Computed values

DFT (r2SCAN) run on Al2 In1 Po4 Tl1 (I422, #97) (remark: doubtful: the gap is so narrow that the bands may be inverted) finished: hole mass (harmonic mean over directions) = 0.395 m_e
SevenNet-l3i5 (machine-learned potential) run on A15 Nb3Sn (Pm-3n) finished: formation energy = -0.17 eV per atom; vs expt.: NbSn0.3333 (alloy, Pm-3n): formation enthalpy -21.59 kJ/mol (298 K, Knudsen effusion mass spectrometry at high temperature)
HLE17 run on C1 N2 Ti2 V1 (I4/mmm, #139) finished: density of states within about 0.4 eV of the Fermi level = 0.492 states/eV per atom
DFT-PBEsol run on Ag4Si2SeSTe4 (Cm) finished: energy of mixing from Ag2SiSeTe2 and Ag2SiSTe2 in the Cmc21 structure = 0.729 meV/atom